With MACE-MPA-0 (machine-learned potential), we obtain for the Mn-Co-Ni compound MnCo3Ni (Cm, No. 8) a modulus of rigidity (Hill average) of 89.96 GPa, a Young's modulus (Voigt–Reuss–Hill average) of 226.1 GPa, a frequency of the highest optical mode at Γ in the computed cell of 223.9 1/cm, a formation energy referenced to the I4/m phases of MnNi4 and MnCo4 of 11.35 meV per atom, a Poisson's ratio (Voigt–Reuss–Hill average) of 0.257 and a longitudinal acoustic velocity (polycrystalline average) of 5.665 km/s.
With Stillinger-Weber (force field), we obtain for ordered Zn0.5Hg0.5S (Pmn2_1, No. 31) a modulus of rigidity (Hill average) of 23.80 GPa, a Young's modulus (Voigt–Reuss–Hill average) of 65.10 GPa, a frequency of the highest optical mode at Γ in the computed cell of 537.5 1/cm, a formation energy referenced to the P42/mnm phases of ZnS and HgS of 19.48 meV per atom, a Poisson's ratio (Voigt–Reuss–Hill average) of 0.367 and a longitudinal acoustic velocity (polycrystalline average) of 4.517 km/s.
Calculations on thortveitite-type yttrium pyrosilicate with DFT (PBEsol) yield a modulus of rigidity (Hill average) of 59.50 GPa, a Young's modulus (Voigt–Reuss–Hill average) of 157.0 GPa, a Poisson's ratio (Voigt–Reuss–Hill average) of 0.319, a longitudinal acoustic velocity (polycrystalline average) of 7.457 km/s, a polycrystalline transverse sound velocity of 3.842 km/s and a Debye temperature from elastic constants of 545.3 K. Experiment gives Y2Si2O7 (C2/m) a shear modulus of 65 GPa, a Young's modulus of 170 GPa and a Poisson's ratio of 0.32.
With MACE-MPA-0 (machine-learned potential), we obtain for BaCo2GeP (I4mm, No. 107) a modulus of rigidity (Hill average) of 39.42 GPa, a Young's modulus (Voigt–Reuss–Hill average) of 101.5 GPa, an elastic constant C11 of 133.5 GPa, an elastic constant C12 of 43.90 GPa, an elastic constant C13 of 65.33 GPa and an elastic constant C33 of 103.2 GPa.
Calculations on HfZr3CN3 (Pmm2, No. 25) with PET-OMat-S (machine-learned potential) yield a modulus of rigidity (Hill average) of 144.7 GPa, a Young's modulus (Voigt–Reuss–Hill average) of 359.9 GPa, a Poisson's ratio (Voigt–Reuss–Hill average) of 0.244, a longitudinal acoustic velocity (polycrystalline average) of 7.057 km/s, a polycrystalline transverse sound velocity of 4.108 km/s and a Debye temperature from elastic constants of 588.5 K.
Calculations on SnGeSi4 (Cm, No. 8) with PET-OMat-S (machine-learned potential) yield a modulus of rigidity (Hill average) of 46.67 GPa, a Young's modulus (Voigt–Reuss–Hill average) of 114.8 GPa, a Poisson's ratio (Voigt–Reuss–Hill average) of 0.230, a Vickers hardness (empirical model) of 7.048 GPa, a longitudinal acoustic velocity (polycrystalline average) of 6.042 km/s and a polycrystalline transverse sound velocity of 3.580 km/s.
Calculations on GaAl2PAs2 (P3m1, No. 156) with PET-OMAD-S (machine-learned potential) yield a modulus of rigidity (Hill average) of 38.28 GPa, a Young's modulus (Voigt–Reuss–Hill average) of 97.35 GPa, an elastic constant C11 of 130.7 GPa, an elastic constant C12 of 45.94 GPa, an elastic constant C13 of 37.08 GPa and an elastic constant C33 of 137.8 GPa.
With PET-OMAD-S (machine-learned potential), we obtain for Tl2SeI4 (I4/mmm, No. 139) a modulus of rigidity (Hill average) of 6.15 GPa, a Young's modulus (Voigt–Reuss–Hill average) of 15.99 GPa, an elastic constant C11 of 27.85 GPa, an elastic constant C12 of 6.62 GPa, an elastic constant C13 of 8.64 GPa and an elastic constant C33 of 18.02 GPa.
With MACE-MPA-0 (machine-learned potential), we obtain for Li2CuVS3Se (Cm) a modulus of rigidity (Hill average) of 9.42 GPa, a Young's modulus (Voigt–Reuss–Hill average) of 23.58 GPa, a frequency of the highest optical mode at Γ in the computed cell of 464.5 1/cm, a formation energy referenced to the R3m phases of Cu3VS3Se and Li3VS3Se of 14.30 meV per atom, a Poisson's ratio (Voigt–Reuss–Hill average) of 0.251 and a longitudinal acoustic velocity (polycrystalline average) of 3.378 km/s.
Calculations on the Rh-Cd-Au-Zn compound RhCdAuZn3 (I4/mmm, No. 139) with PET-OMat-S (machine-learned potential) yield a modulus of rigidity (Hill average) of 28.22 GPa, a Young's modulus (Voigt–Reuss–Hill average) of 77.18 GPa, a frequency of the highest optical mode at Γ in the computed cell of 222.8 1/cm, a formation energy referenced to the P4/mmm phases of RhAu2Zn3 and RhCd2Zn3 of -15.01 meV per atom, a Poisson's ratio (Voigt–Reuss–Hill average) of 0.368 and a longitudinal acoustic velocity (polycrystalline average) of 3.582 km/s.
Calculations on the Ta-Ag-Pt-Ni compound TaAgPtNi (I-4m2, No. 119) with PET-OMat-S (machine-learned potential) yield a modulus of rigidity (Hill average) of 50.22 GPa, a Young's modulus (Voigt–Reuss–Hill average) of 139.2 GPa, an elastic constant C11 of 233.2 GPa, an elastic constant C12 of 210.0 GPa, an elastic constant C13 of 161.7 GPa and an elastic constant C33 of 294.2 GPa.
With BEEF-vdW, we obtain for ordered Sr0.5Ca0.5S3 (P-4, No. 81) a modulus of rigidity (Hill average) of 15.21 GPa, a Young's modulus (Voigt–Reuss–Hill average) of 39.84 GPa, a frequency of the highest optical mode at Γ in the computed cell of 443.3 1/cm, a formation energy referenced to the P-421m phases of SrS3 and CaS3 of 1.594 meV per atom, a Poisson's ratio (Voigt–Reuss–Hill average) of 0.310 and a longitudinal acoustic velocity (polycrystalline average) of 4.318 km/s.